Computed values

Li2CoS2 (F-43m) / r2SCAN / V/N 17 A^3/atom
lithium indium germanide (LiInGe) (P6₃mc) / r2SCAN / V/N 21 A^3/atom
thallium tantalum selenide (TlTaSe₃) (P6₃mc) / r2SCAN+rVV10 / V/N 27 A^3/atom
cesium vanadium chloride (CsVCl₃) (P6₃/mmc) / r2SCAN / V/N 28 A^3/atom; vs measured: volume 26.79 Å³/atom (diffraction)
holmium copper silicide (HoCuSi) (P6₃/mmc) / PBE / V/N 18 A^3/atom; vs measured: volume 18.17 Å³/atom (diffraction)
rubidium potassium chromium oxide (RbKCrO₄) (P3m1) / r2SCAN / V/N 18 A^3/atom
palladium chromium oxide (PdCrO₂) (R-3m) / r2SCAN / V/N 11 A^3/atom
Cr₃O₄(OH)₂ (C2/m) / r2SCAN / V/N 8 A^3/atom